{"compound": "cubic GeLaLi₂", "space_group": "No. 225", "method": "DFT (r2SCAN)", "computed bandgap energy [eV]": 0.00}
{"compound": "BaSc2ZrS6", "space_group": "P312", "method": "hybrid DFT (HSE06)", "computed bandgap energy [eV]": 2.28}
{"compound": "tetragonal OSZr", "method": "hybrid DFT (HSE06)", "computed bandgap energy [eV]": 1.66}
{"compound": "vacancy-ordered double perovskite Cs₂I₆Te", "experiment": "band gap = 1.5 eV (powder, 300 K, UV-vis absorption)", "method": "hybrid DFT (HSE06)", "computed bandgap energy [eV]": 1.92}